Calculated properties

1. AlGa<sub>2</sub>Sb<sub>3</sub> (space group P3m1): PBE volume 30 Å³/atom
2. Pd<sub>2</sub>GeSi (space group Pmc2<sub>1</sub>): PET-OMAD-S (machine-learned potential) volume 15 Å³/atom
3. BiPbRh (space group Ima2): PBEsol volume 22 Å³/atom
4. MoK<sub>2</sub>O<sub>4</sub> (space group C2/m): PET-OMAD-S (machine-learned potential) volume 18 Å³/atom [experimental value: volume = 18.21 Å³/atom (diffraction)]